DFT results

cubic CaAuBi (space group F-43m) by PBEsol → length of lattice vector a 6.854 Å, volumetric mass density 9.201 g/cm3, mean NN distance 2.968 Å [experiment: a = 6.851 Å (diffraction)]
monoclinic TiTa2NbC4 (space group Cm), (010) biaxial strain, ε = -1.5% by PBEsol → length of lattice vector a 10.19 Å, cell parameter along the b axis 3.149 Å, length of lattice vector c 5.320 Å, volumetric mass density 10.88 g/cm3, mean NN distance 2.156 Å, d_min(Ti–first shell) 2.148 Å
NbReB (space group Fmmm), -1.5% uniaxial strain along [001] by PBE → length of lattice vector a 4.873 Å, cell parameter along the b axis 7.794 Å, length of lattice vector c 7.888 Å, volumetric mass density 12.86 g/cm3, mean NN distance 2.386 Å, d_min(Nb–first shell) 2.401 Å
rhombohedral ordered Hf0.8Zr0.2N (space group R-3m), external pressure of 9 GPa by PBEsol → length of lattice vector a 3.153 Å, length of lattice vector c 38.64 Å, volumetric mass density 13.11 g/cm3, mean NN distance 2.220 Å, d_min(Zr–first shell) 2.265 Å, longest Zr–X distance (X = first-shell neighbor) 2.265 Å
wurtzite InN (space group P63mc) by PBEsol → length of lattice vector a 3.539 Å, length of lattice vector c 5.716 Å, volumetric mass density 6.902 g/cm3, mean NN distance 2.157 Å, d_min(In–first shell) 2.157 Å, longest In–X distance (X = first-shell neighbor) 2.166 Å [experiment: a = 3.548 Å (hexagonal, unstrained), density = 6.88 g/cm³ (hexagonal, 298 K)]
cristobalite-type boron phosphate (space group I-4), -0.5% [110] uniaxial strain by PBE → length of lattice vector a 4.427 Å, length of lattice vector c 6.721 Å, volumetric mass density 2.667 g/cm3, mean NN distance 1.485 Å, d_min(O–first shell) 1.473 Å, longest O–X distance (X = first-shell neighbor) 1.543 Å [experiment: unstrained BPO4 (I-4): a = 4.33 Å (powder, X-ray diffraction), density = 2.81 g/cm³]
InGaAsSb (space group Cm) by PBEsol → length of lattice vector a 14.32 Å, cell parameter along the b axis 4.311 Å, length of lattice vector c 7.476 Å, volumetric mass density 5.571 g/cm3, mean NN distance 2.566 Å, interaxial angle β in the conventional cell 100.0 °
hexagonal SnMoSe4 (space group P-6m2) by rev-vdW-DF2 → length of lattice vector a 3.521 Å, length of lattice vector c 12.83 Å, volumetric mass density 6.395 g/cm3, mean NN distance 2.658 Å, d_min(Sn–first shell) 2.725 Å, longest Sn–X distance (X = first-shell neighbor) 2.725 Å
Y2MnCoO6 (space group P-6m2) by PBEsol (remark: not the ground state) → length of lattice vector a 3.507 Å, length of lattice vector c 11.28 Å, volumetric mass density 5.362 g/cm3, mean NN distance 1.955 Å
tetragonal TaVO5 (space group I4mm) by PBEsol → length of lattice vector a 5.094 Å, length of lattice vector c 9.162 Å, volumetric mass density 4.357 g/cm3, mean NN distance 1.799 Å
orthorhombic ordered Ni2Ge0.5Si0.5 (space group Pmmn), -1.6% [010] uniaxial strain by PBE → length of lattice vector a 3.981 Å, cell parameter along the b axis 4.962 Å, length of lattice vector c 6.915 Å, volumetric mass density 8.156 g/cm3, mean NN distance 2.350 Å, d_min(Ni–first shell) 2.271 Å
orthorhombic ordered Ta0.5Nb0.5As0.25P0.75 (space group Pmm2), +2.4% [100] uniaxial strain by r2SCAN → length of lattice vector a 3.430 Å, cell parameter along the b axis 3.339 Å, length of lattice vector c 11.45 Å, volumetric mass density 9.063 g/cm3, mean NN distance 2.551 Å, d_min(Ta–first shell) 2.547 Å
hexagonal ordered Pt2Ge0.5Si0.5 (space group P-6m2) by PBEsol → length of lattice vector a 4.132 Å, length of lattice vector c 6.040 Å, volumetric mass density 16.38 g/cm3, mean NN distance 2.526 Å
rhombohedral LuSnPBr (space group R3m), +0.75% [0001] uniaxial strain by rVV10 → length of lattice vector a 3.871 Å, length of lattice vector c 26.08 Å, volumetric mass density 5.955 g/cm3, mean NN distance 2.810 Å, d_min(Br–first shell) 2.923 Å, longest Br–X distance (X = first-shell neighbor) 2.923 Å
Bi2In2As3Br3, nanosheet by rVV10 → length of lattice vector a 4.178 Å, cell parameter along the b axis 7.006 Å, mean NN distance 2.765 Å, thickness between the outermost atoms 7.617 Å
tetragonal bilayer strontium ruthenate (Sr3Ru2O7) (space group I4/mmm), -3.6% [001] uniaxial strain by PBEsol → length of lattice vector a 3.944 Å, length of lattice vector c 19.57 Å, volumetric mass density 6.293 g/cm3, mean NN distance 2.080 Å, d_min(Ru–first shell) 1.927 Å, longest Ru–X distance (X = first-shell neighbor) 1.973 Å [experiment: unstrained Sr3Ru2O7 (I4/mmm): a = 3.887, c = 20.732 Å (295 K, powder X-ray diffraction)]